sarcopside Fe$_3$P$_2$O$_8$ (P2$_1$/c) / PBE+U / cell parameter a 6.121 Å / length of lattice vector b 4.862 Å / lattice parameter c 10.58 Å / conventional-cell β 90.50 deg [experiment: a = 8.883, b = 11.174, c = 6.144 Å (powder X-ray Rietveld refinement, on the paper's own axes)]
Ge5Si3 (P3m1), -1.2% biaxial strain in the (0001) plane / r2SCAN meta-GGA / cell parameter a 3.889 Å / lattice parameter c 25.95 Å / density ρ 4.372 g/cm^3 / mean nearest-neighbour (NN) spacing 2.388 Å / smallest first-neighbour distance of silicon 2.353 Å / first-shell Si bond distance (max.) 2.415 Å
1T'-TaTe2 (C2/m) / PBE+D3(BJ) / cell parameter a 14.50 Å / length of lattice vector b 3.605 Å / lattice parameter c 9.247 Å / density ρ 9.572 g/cm^3 / mean nearest-neighbour (NN) spacing 2.739 Å / conventional-cell β 110.1 deg [experiment: a = 14.76, b = 3.63, c = 9.32 Å (X-ray diffraction at room temperature, on the paper's own axes), density 9.16 g/cm³ (monoclinic)]
Mo4Cr4CN7 (P3m1), -1% biaxial strain in the (0001) plane / GGA-PBE (remark: doubtful) / cell parameter a 2.756 Å / lattice parameter c 21.90 Å / density ρ 8.089 g/cm^3 / mean nearest-neighbour (NN) spacing 2.070 Å / smallest first-neighbour distance of chromium 2.023 Å / first-shell Cr bond distance (max.) 2.061 Å